Simulation summary

Calculations on CsVOBrCl3 (P1) (+2% biaxial strain in the (100) plane, other dimensions held) with PBEsol yield a theoretical energy band gap of 0.9 eV.
Calculations on IrIn6 (P4/mmm) (-3% biaxial strain in the (110) plane) with HSE06 yield a cell volume per atom of 23 Å3/atom.
With OFR2, we obtain for Ni4InAl3 (P4/mmm) a density of states within about 0.2 eV of the Fermi energy of 0.422 states/eV per atom.
With PBEsol+SOC, we obtain for Fe3Ge (Pm-3m, no. 221) a density of states within about 0.4 eV of the Fermi energy of 0.932 states/eV per atom, a maximum site-projected spin moment of 2.107 μB and a largest magnitude of the atomic orbital moment μL of 0.059 μB. Experiment gives it an ordered moment of 2.2 μB (for Fe, magnetization and Mossbauer spectroscopy).
With AM05, we obtain for HfCoCuSi2 (I-4m2) (on the lattice of HfRhCuSi2) a density of states within about 0.2 eV of the Fermi energy of 0.664 states/eV per atom.
With PBEsol, we obtain for ZrAlSb2 (Amm2, no. 38) a B0 of 88 GPa.
With PBEsol+DMFT, we obtain for Ba2TiMnO6 (Fm-3m, no. 225) (remark: not the ground state) a maximum dynamically screened moment of a d shell in the paramagnetic state of 2.962 μB and a largest instantaneous d-shell moment m_inst of 3.169 μB.
Calculations on VSe2 (R3m, no. 160) with rVV10 yield a cell volume per atom of 21 Å3/atom.
With mBEEF, we obtain for La2CuO2 (I4/mmm, no. 139) a density of states within about 0.2 eV of the Fermi energy of 0.353 states/eV per atom.
With MS1, we obtain for K2VCl3F (Immm, no. 71) (remark: not the ground state) a net spin moment of 0.4 Bohr magnetons per atom.
With r2SCAN, we obtain for TiAg (P4/mmm) a D_calc of 7.702 g/cm3, an average nearest-neighbor distance of 2.821 angstrom, an a of 2.821 angstrom, a lattice parameter c of 4.220 angstrom and a ⟨d⟩ from the Ag site to its 12 NNs of 2.876 angstrom. Experimentally, it has a = 2.902, c = 4.077 Å (diffraction).
With r2SCAN, we obtain for Rh2CuSi (P4/mmm) an E_f of -0.5 eV/atom.
With GAM, we obtain for BaNiGe (Pnma) a density of states within about 0.4 eV of the Fermi energy of 0.685 states/eV per atom.
Calculations on Al3NP2 (P3m1, no. 156) with r2SCAN (remark: without LO-TO splitting) yield a highest optical phonon frequency at Γ of 692 1/cm.
With PBEsol, we obtain for Ti6Al2C (P4/mmm, no. 123) (keeping the Ti6Ga2C lattice) a density of states within about 0.2 eV of the Fermi energy of 0.953 states/eV per atom.
Calculations on AgPbTeF (P4/nmm, no. 129) with MVS yield a directionally averaged hole effective mass (harmonic mean) of 0.696 mₑ.